Calculated properties

compound  symmetry  system  method  result  measured
Tb₄CO₃  P2/c, #13  -  r²SCAN  shear modulus 100 GPa; Young's modulus 247 GPa  -
Tl₂GaAlTe₄  I-42m, #121  temperature: 300  Boltzmann equation in r2SCAN  mean width of the phonons, as a share of their frequency, at 300 K by the Boltzmann equation in r2SCAN 21.65 %  -
Cs2HgSiTe4  C2  -  r2SCAN+rVV10  density 5.17 g/cm³; energy above competing phases 11 meV/atom; cohesive energy 2.80 eV/atom  -
Li₂BeNb₄O₈  R-3m, #166  -  DD-r2SCANH with spin-orbit coupling  calculated band gap 2.46 eV  -
monoclinic yttrium borate  -  temperature: 300, mass of: Y, mass: 27.0  Boltzmann equation in the hybrid HSE06, with Y's mass set to 27  share of the lattice thermal conductivity that is tunnelling between modes at 300 K by the Boltzmann equation in HSE06, with one element's mass changed 8.00 %; share of the heat-carrying phonons' scattering that is by four-phonon collisions at 300 K by the Boltzmann equation in HSE06, with one element's mass changed 5.0 %; free path beyond which half of the heat is carried at 300 K by the Boltzmann equation in HSE06, with one element's mass changed 46.4 nm; lattice thermal conductivity along a at 300 K by the Boltzmann equation in HSE06, with one element's mass changed 8.64 W/(m K); lattice thermal conductivity along b at 300 K by the Boltzmann equation in HSE06, with one element's mass changed 8.03 W/(m K); lattice thermal conductivity along c at 300 K by the Boltzmann equation in HSE06, with one element's mass changed 10.31 W/(m K)  -
Nd5Bi3  P63/mcm  (0001) surface  r2SCAN+rVV10  work function 2.63 eV  -
CaMoO4  I41/amd  -  HSE06  static permittivity 8.7  CaMoO4 (scheelite, tetragonal, I41/a): static permittivity 10.79 (ceramic, microwave dielectric measurement)
K₄Pd  Cmcm, #63  -  r2SCAN+rVV10  net moment 0.00 μB/atom  -